rock-salt PbTe / DFT (PBEsol) (remark: without LO-TO splitting) / highest Γ-point phonon frequency 46 cm-1; vs experiment: highest zone-centre phonon 31.69 cm⁻¹ (300 K, zone-centre TO phonon)
HfNb3C4 in Pm-3m / DFT (PBE) (remark: doubtful: it includes the strain energy of another functional's geometry) / mixing energy relative to HfC and NbC in the Fm-3m structure 3.419 meV per atom
ZrHf2C3 in Immm / DFT (PBEsol) / B0 249 GPa
L11 PtCu, uniaxially strained by +4.5% along [0001], zero transverse strain / SevenNet-0 (machine-learned potential) / ΔE vs. the undeformed cell 23.17 meV per atom / uniaxial stress (+ tensile, − compressive) 10.55 GPa
hexagonal ZnS, biaxially strained by -1% in the (0001) plane / Stillinger-Weber (force field) / average volume per atom 19.6 Å³/atom; vs experiment: unstrained ZnS (P63mc): volume 19.81 Å³/atom (diffraction)
HfCu2In in Fm-3m / PET-OMAD-S (machine-learned potential) / average volume per atom 15.8 Å³/atom
SnW3O8 in Immm / LAK / average DOS within approximately ±0.4 eV of the Fermi level 0.428 states/eV per atom
TiNbC2 in P4/mmm / DFT (PBEsol) / heat of formation -0.81 eV atom⁻¹
antifluorite K2S, external pressure of 6 GPa / PET-OMat-S (machine-learned potential) / average volume per atom 28.2 Å³/atom; vs experiment: K2S (Fm-3m) at ambient pressure: volume 33.65 Å³/atom (diffraction)
Sm-type Li / DFT (PBE) / average DOS within approximately ±0.4 eV of the Fermi level 0.472 states/eV per atom / ΔE vs. BCC -1.09 meV per atom
InB2N2P in I-4m2 / DFT (PBEsol) / average volume per atom 10.7 Å³/atom
RuWMo2 in Fm-3m / DFT (PBEsol) / B0 296 GPa
alpha-GaN, external pressure of 4 GPa / DFT-LDA / calculated band gap 2.10 eV; vs experiment: GaN (P63mc) at ambient pressure: band gap 3.39 eV (bulk)
cubic Rb2S, external pressure of 2 GPa / DFT-LDA / calculated band gap 2.05 eV
MgZn2O3 in I-4m2, +4.5% [001] uniaxial strain / RPBE+D3 / calculated direct gap Eg,dir 1.407 eV; vs experiment: MgZn2O3 (alloy, P63mc): band gap 3.99 eV (film, optical transmission)
AuIn2 in Fm-3m, biaxially strained by -2% in the (001) plane / r2SCAN meta-GGA / average DOS within approximately ±0.2 eV of the Fermi level 0.322 states/eV per atom / mean magnitude of the group velocity on the Fermi surface 12.04 10⁵ m/s / average in-plane normal stress (+ tensile, − compressive) -1.603 GPa
MgAg2In in Fm-3m / PET-OMAD-S (machine-learned potential) / min. optical phonon freq. at Γ (imag. as negative) 80.41 cm-1
Li2PdAl in F-43m / PET-OMAD-S (machine-learned potential) / Voigt–Reuss–Hill shear modulus 30.48 GPa / E_Hill 79.94 GPa / elastic stiffness coefficient c11 91.57 GPa / elastic stiffness coefficient c12 60.21 GPa / elastic stiffness coefficient c44 47.45 GPa / Poisson's ratio νH in the Hill approximation 0.311
CaMg2As2 in P-3m1 / r2SCAN meta-GGA / me* 0.39 m₀
MgZnO2 in R-3m, biaxially strained by +3% in the (0001) plane / DFT (PBEsol) / Voigt–Reuss–Hill shear modulus 70.16 GPa / E_Hill 181.1 GPa / elastic stiffness coefficient c11 261.9 GPa / elastic stiffness coefficient c12 85.40 GPa / elastic stiffness coefficient c13 82.67 GPa
antifluorite Mg2Sn in Fm-3m, +3% biaxial strain in the (001) plane / DFT (PBEsol) (remark: doubtful) / ab-plane electron-phonon resistivity at 300 K 59.10 micro-ohm cm / 300 K lattice-scattering resistivity along c 97.90 micro-ohm cm / electron-phonon coupling constant λ 0.147 / mean free path of electrons at 300 K 20.13 nm
Heusler LuPd2In in Fm-3m / DFT-LDA / heat of formation -0.86 eV atom⁻¹
Ga2S3 in R-3c / DFT (PBEsol) / direction-averaged hole mass mh (harmonic mean) 0.552 m₀ / Voigt–Reuss–Hill shear modulus 32.02 GPa / E_Hill 86.35 GPa / elastic stiffness coefficient c11 155.9 GPa / elastic stiffness coefficient c12 83.91 GPa / elastic stiffness coefficient c13 54.62 GPa
SbBN2 in P-4m2 / WC / average DOS within approximately ±0.2 eV of the Fermi level 0.585 states/eV per atom / mean magnitude of the group velocity on the Fermi surface 3.887 10⁵ m/s
GaAlN2 in R3m, +1% [1-100] uniaxial strain / DFT (PBEsol) / B0 191 GPa
zinc-blende CdTe in F-43m, at 1 GPa / DFT-LDA / direction-averaged hole mass mh (harmonic mean) 0.134 m₀; vs experiment: CdTe (F-43m) at ambient pressure: hole mass 0.72 mₑ (of the heavy hole)
rock-salt TiN in Fm-3m, +2% uniaxial strain along [111] / DFT (PBEsol) / lattice constant a 4.218 angstrom / volumetric mass density 5.477 g/cc / mean nearest-neighbour distance 2.109 angstrom / minimum first-shell coordination distance d_min of Ti 2.109 angstrom / longest Ti–neighbour distance in the first coordination sphere 2.109 angstrom / mean strain normal to the load axis -0.497 %; vs experiment: unstrained TiN (cubic, Fm-3m): density 5.4 g/cm³ (293 K); unstrained TiN (fcc, Fm-3m): a = 4.24 Å (bulk)
zinc-blende AlSb, biaxially strained by +1.5% in the (110) plane / DFT (PBEsol) / B0 49 GPa; vs experiment: unstrained AlSb (zincblende, F-43m): bulk modulus 58 GPa
AgCuAl2 in P-6m2 / DFT (PBEsol) (remark: without LO-TO splitting) / highest Γ-point phonon frequency 290 cm-1
LuInO3 in R-3c / DFT (PBEsol) / min. optical phonon freq. at Γ (imag. as negative) -144.4 cm-1
Li2O in Fm-3m / DFT (PBEsol) / lattice constant a 4.577 angstrom / volumetric mass density 2.070 g/cc / mean nearest-neighbour distance 1.982 angstrom / minimum first-shell coordination distance d_min of Li 1.982 angstrom / longest Li–neighbour distance in the first coordination sphere 1.982 angstrom; vs experiment: a = 4.611 Å (anti-fluorite, 298 K), density 2.013 g/cm³ (CaF2 type)
Zn3HgSe4 in P-43m / DFT (PBEsol) / transverse sound velocity vt of the polycrystalline aggregate 1.950 km/s / θD from elastic constants 225.9 K